compound & symmetry & functional & result & experiment \\
\hline
Ce$_{3}$Pd$_{3}$Bi$_{4}$ & I-43d & SCAN & unit cell dimension a 9.952 Å & a = 10.058 Å (cubic Y3Sb4Au3 type, XRD) \\
orthorhombic diantimony triselenide & Pnma & PBE+D3 & unit cell dimension a 11.665 Å; length of lattice vector b 3.989 Å; c lattice constant 11.360 Å & a = 11.788, b = 3.979, c = 11.635 Å (300 K, powder XRD, on the paper's own axes) \\
Cu & Fm-3m & r²SCAN+rVV10 & unit cell dimension a 3.561 Å & a = 3.61 Å (fcc, 298 K) \\
KSi2P3 & C2/c & vdW-DF2 & unit cell dimension a 10.411 Å; length of lattice vector b 10.410 Å; c lattice constant 21.403 Å; ∠(a, c) 96.98 deg & - \\